At the HISS level, anti-CdI2-type dititanium oxide (ε_[1-100] = +1%, uniaxial) shows an average DOS within approximately ±0.2 eV of the Fermi level of 0.229 states/eV per atom, an average Fermi velocity of 5.502 10⁵ m/s, a strain energy Es of 1.165 meV/atom and a uniaxial stress (tension positive) of 3.286 GPa.
According to HSE12s, V₃Zn (Cmmm, #65) has an average DOS within approximately ±0.2 eV of the Fermi level of 0.637 states/eV per atom, an average Fermi velocity of 4.485 10⁵ m/s, an arithmetic mean of the Voigt and Reuss shear moduli of 56.75 GPa, a VRH-averaged elastic modulus E of 153.6 GPa, a Poisson's ratio (Hill) of 0.353 and an isotropic aggregate VP of 6.053 km/s.
According to HSE06, TiTaMo₂ (F-43m, #216) has an average DOS within approximately ±0.2 eV of the Fermi level of 0.924 states/eV per atom and an average Fermi velocity of 6.107 10⁵ m/s.
According to PBEsol, LaZnGa₂ (R-3m, #166) (in the unit cell of LaAuGa₂) has an average DOS within approximately ±0.2 eV of the Fermi level of 0.382 states/eV per atom, an average Fermi velocity of 5.582 10⁵ m/s, a direction-averaged Drude plasma frequency of 4.000 eV, a free-carrier plasma energy in the ab plane of 3.978 eV, a Drude plasma energy ħω_p along the c axis of 4.044 eV and a ρ0λ averaged over transport directions of 19.24 10⁻¹⁶ Ω m².
According to PBEsol, Sc₂Ni₂Si (Immm, #71) (-0.75% (001) biaxial strain) has an average DOS within approximately ±0.2 eV of the Fermi level of 0.815 states/eV per atom, a strain energy Es of 1.445 meV/atom and a ⟨σ∥⟩ (tension positive) of -1.997 GPa.
At the PBEsol level, Co₃Ge₂ (R-3m, #166) shows an average DOS within approximately ±0.2 eV of the Fermi level of 1.056 states/eV per atom, a degree of spin polarisation around EF of -41.27 % and a largest on-site spin moment of 0.325 μ_B.
According to r2SCAN+SOC, orthorhombic platinum monogermanide (-0.75% (100) biaxial strain) has an average DOS within approximately ±0.2 eV of the Fermi level of 0.235 states/eV per atom, a strain energy Es of 1.152 meV/atom and a ⟨σ∥⟩ (tension positive) of -1.550 GPa.
At the BEEF-vdW level, TiMoSi₄ (F222, #22) shows an average DOS within approximately ±0.2 eV of the Fermi level of 0.359 states/eV per atom.
According to GAM, CsCo₂P₂ (I4/mmm, #139) (ε_[001] = -0.8%, uniaxial) has an average DOS within approximately ±0.2 eV of the Fermi level of 0.657 states/eV per atom, a strain energy Es of 0.299 meV/atom and a uniaxial stress (tension positive) of -0.562 GPa.
At the HISS level, Y₅Te (P4/mmm, #123) shows an average DOS within approximately ±0.2 eV of the Fermi level of 1.324 states/eV per atom.
At the r²SCAN level, TaWCo₄ (Cmmm, #65) (in the unit cell of TaWMo₄) shows an average DOS within approximately ±0.2 eV of the Fermi level of 0.725 states/eV per atom, a degree of spin polarisation around EF of 2.33 % and a largest on-site spin moment of 1.912 μ_B.
At the r²SCAN level, A15 V₃Ir (ε_[001] = -1.5%, uniaxial) shows an average DOS within approximately ±0.2 eV of the Fermi level of 0.521 states/eV per atom, a strain energy Es of 4.175 meV/atom and a uniaxial stress (tension positive) of -6.627 GPa.
At the HSE06 level, ordered Zr₀.₅Ti₀.₅W₂ (F-43m, #216) shows an average DOS within approximately ±0.2 eV of the Fermi level of 0.284 states/eV per atom.
According to r²SCAN, TiPt₂In (Fm-3m, #225) has an average DOS within approximately ±0.2 eV of the Fermi level of 0.733 states/eV per atom and an average Fermi velocity of 4.403 10⁵ m/s.
At the optB88-vdW level, Mg₂NiN₂ (C2/m, #12) shows an average DOS within approximately ±0.2 eV of the Fermi level of 0.197 states/eV per atom.
At the HISS level, TiGaSi (Cmcm, #63) (+1.2% (001) biaxial strain) shows an average DOS within approximately ±0.2 eV of the Fermi level of 0.305 states/eV per atom, a strain energy Es of 3.451 meV/atom and a ⟨σ∥⟩ (tension positive) of 3.212 GPa.
According to PBEsol, CaAgZn₂Al (Imm2, #44) (in the unit cell of SrAgZn₂Al) has an average DOS within approximately ±0.2 eV of the Fermi level of 0.507 states/eV per atom, a direction-averaged Drude plasma frequency of 6.323 eV and a ρ0λ averaged over transport directions of 10.50 10⁻¹⁶ Ω m².
According to HSE06, iron monoaluminide (FeAl) (Imma, #74) (remark: doubtful: it relaxed to a cell whose proportions differ from the given one's by over 8%) has an average DOS within approximately ±0.2 eV of the Fermi level of 0.300 states/eV per atom, a degree of spin polarisation around EF of -47.09 % and a largest on-site spin moment of 2.849 μ_B. Measurements on FeAl (Pm-3m) find an ordered moment of 0 μB (for Fe).
At the LDA level, Ti3IrRhIn3 (P-6) (remark: doubtful: the average over energy may be far from the value at the Fermi level itself, and can even change the other way) shows an average DOS within approximately ±0.2 eV of the Fermi level of 0.518 states/eV per atom.
According to HSE12s, Pd₅Sn (C2/m, #12) has an average DOS within approximately ±0.2 eV of the Fermi level of 0.355 states/eV per atom.
At the r²SCAN level, Ga₃AlN₃Sb (R3m, #160) (remark: doubtful) shows an average DOS within approximately ±0.2 eV of the Fermi level of 0.164 states/eV per atom.
At the LDA level, LuTi₂Ga₄ (I4/mmm, #139) (under uniaxial strain of +3.6% in the [001] direction, other dimensions fixed) shows an average DOS within approximately ±0.2 eV of the Fermi level of 0.884 states/eV per atom.
According to v2-sregTM, ordered Si₀.₅Ge₀.₁₂₅Sn₀.₃₇₅ (Cmm2, #35) (ε_biax = +4.5% in the (001) plane, all other strains zero) has an average DOS within approximately ±0.2 eV of the Fermi level of 0.035 states/eV per atom.
At the optB88-vdW level, MoSi2-type Cr₂Al (-1.6% (110) biaxial strain) shows an average DOS within approximately ±0.2 eV of the Fermi level of 0.846 states/eV per atom, an average Fermi velocity of 2.742 10⁵ m/s, a strain energy Es of 7.850 meV/atom and a ⟨σ∥⟩ (tension positive) of -6.306 GPa.